First-principles data

crystal  symmetry  functional  mean atomic volume [Å^3/atom]  expt.
CaYZnGa  F-43m, #216  r²SCAN  23.2  -
rhombohedral PrOF  -  r²SCAN  15.4  -
BaWN3  P21/c, #14  r²SCAN  16.8  -
Ta4MnFe3  P4/mmm, #123  r²SCAN  14.3  -
Ni5AuGa4  P4/mmm, #123  r²SCAN  12.3  -
Zr2Co2Ir  Immm, #71  r²SCAN  15.8  -
Pt8Zn2As  P4/mmm, #123  r²SCAN  15.4  -
MgMnO(AsO4)  P212121, #19  r2SCAN+U  12.8  -
FeZrTe2  Pmna, #53  r2SCAN+rVV10  25.6  -
NbV3Mo2  P4/mmm, #123  r²SCAN  14.8  -
Y3Co2In3  Amm2, #38  r²SCAN  22.5  -
WNiRhIr  I-4m2  r²SCAN  13.5  -
TiNb4  Fmmm  r²SCAN  17.9  -
Tl2HgO2  P21/c, #14  r2SCAN+rVV10  21.1  -
Rb2CeCoO4  I-4  r2SCAN+U  19.0  -
C8H16O5Sn  C2/c, #15  r2SCAN+rVV10  8.9  -
BaW2O6(TeO3)  Pnma, #62  r²SCAN  14.9  volume 14.80 Å³/atom (296 K, diffraction)
CsRb2Cu3As2  R-3m, #166  r2SCAN+rVV10  27.1  -
NbWIr6  P-6m2, #187  r²SCAN  14.6  -
Y2Mn2C3  C2/m, #12  r²SCAN  12.8  -
Rb3Li2MgF9  P-3m1  r²SCAN  13.8  -
TiWAs4  Cm, #8  r²SCAN  17.3  -
Ti4Ta2Nb2Mo  P-1, #2  r²SCAN  17.3  -
AgAsSeS  Pm, #6  r²SCAN  22.3  -